PET-OMat-S (machine-learned potential) gives ScInAl4N6 [Cm] a volume of 12.0 Å3/atom.
PET-OMAD-S (machine-learned potential) gives Sc2Ga2YN5 [I-4m2] a volume of 13.6 Å3/atom.
MACE-MPA-0+D3(BJ) (machine-learned potential) gives ZnScGaO4 [Imma] a volume of 11.4 Å3/atom.
DFT (PBEsol) predicts that HgZnO2 [C2] has a volume of 14.4 Å3/atom.
SevenNet-0 (machine-learned potential) gives HgReO3 [Pm-3m] a volume of 12.4 Å3/atom.
SevenNet-l3i5 (machine-learned potential) predicts that Cd4S3O [P-43m] has a volume of 23.6 Å3/atom.
As measured, NiO (Fm-3m) has a volume of 9.08 Å³/atom (diffraction). SevenNet-l3i5 (machine-learned potential) predicts that NiO [Fm-3m] (remark: not the ground state) has a volume of 9.4 Å3/atom.
Experimentally, TiFe (Pm-3m) has a volume of 13.18 Å³/atom (diffraction). DFT (r2SCAN) gives CsCl-type TiFe a volume of 12.7 Å3/atom.
Measurements on BaZrO3 (Pm-3m) find a volume of 14.73 Å³/atom (diffraction). rigid-ion Morse (force field) predicts that cubic BaZrO3 [Pm-3m] has a volume of 14.8 Å3/atom.
DFT (PBEsol) predicts that GaAl4As5 [Cm] has a volume of 22.8 Å3/atom.
DFT (PBEsol) predicts that PbSi2N4 [R3m] has a volume of 10.8 Å3/atom.
MACE-MPA-0 (machine-learned potential) predicts that OsPt4 [R-3m] has a volume of 15.3 Å3/atom.
DFT (r2SCAN) predicts that Y2Sc3InN6 [Pm] has a volume of 14.9 Å3/atom.
DFT (PBE) gives SnGe2SeTe2 [Cm] a volume of 28.0 Å3/atom.
PBE+D3(BJ) gives SbAs3P4 [P1] a volume of 20.5 Å3/atom.
DFT (PBEsol) gives ZnGeAsP [I2_12_12_1] a volume of 21.0 Å3/atom.
DFT (PBEsol) predicts that Ag2CuSn [P2_1/m] has a volume of 16.8 Å3/atom.
DFT (PBE) predicts that O3-NaTiO2 has a volume of 10.8 Å3/atom.
DFT (PBE) gives TaReSi4 [C2/m] a volume of 13.9 Å3/atom.
MACE-MPA-0 (machine-learned potential) predicts that Co2Cu [P2/m] has a volume of 11.3 Å3/atom.
DFT (PBE) predicts that Mg8As4Br3Cl [R-3m] has a volume of 23.0 Å3/atom.
As measured, LaAlO3 (R-3c) has a volume of 10.85 Å³/atom (diffraction). MACE-MPA-0+D3(BJ) (machine-learned potential) gives rhombohedral LaAlO3 [R-3c] a volume of 10.9 Å3/atom.
DFT (PBEsol) predicts that Ni2FePt [P4/mmm] has a volume of 12.0 Å3/atom.
MACE-MPA-0 (machine-learned potential) gives TaW [Imma] a volume of 17.0 Å3/atom.